Measurements on unstrained Mo5Si3 (I4/mcm) find a volume of 14.17 Å³/atom (diffraction). At the PET-OMat-S (machine-learned potential) level, tetragonal pentamolybdenum trisilicide in I4/mcm (uniaxially strained by +1.5% along [110]) shows a cell volume per atom of 14.5 Å^3/atom.